Computed values

| formula | space group | case | theory | remark | calculated band gap [eV] | experiment |
|---|---|---|---|---|---|---|
| NiZn5O6 | C2/m, No. 12 | - | HSE06 | - | 2.69 | - |
| Hf2Si | I4/mcm | +2.4% biaxial strain in the (001) plane | HSE06 | - | 0.00 | - |
| BiMgO3 | R-3, No. 148 | +2% (10-10) biaxial strain, out-of-plane dimension fixed | HISS | - | 2.48 | - |
| GaLuCaSi | Amm2, No. 38 | lattice fixed to that of CaLaGaSi | vdW-DF | - | 0.00 | - |
| VCa5O6 | C2/m, No. 12 | uniaxially strained by +2% along [010], zero transverse strain | r²SCANh | not the ground state | 2.48 | - |
| InP | P42/mnm | - | r²SCAN | - | 1.17 | InP (phase not stated): band gap = 1.35 eV (direct, approximate) |
| GaBNP | Pmc21, No. 26 | uniaxial strain ε = -1.2% along [100] | evGW0@r²SCAN | - | 1.48 | - |
| Al2PSb | P-4m2 | +1% biaxial strain in the (110) plane | HSE06 | - | 1.18 | - |
| MgSrS2O8 | R-3, No. 148 | - | HISS | - | 9.44 | - |
| AgYCaSe3 | Cmcm, No. 63 | - | HISS+SOC | - | 2.39 | - |
| FeAl | Imma | - | LDA | - | 0.00 | FeAl (Pm-3m): band gap = 0 eV (metallic, no gap) |
| ordered GeS0.5SeTe0.5 | P3m1, No. 156 | lattice fixed to that of Zr2SSe2Te | HISS+SOC | - | 0.00 | - |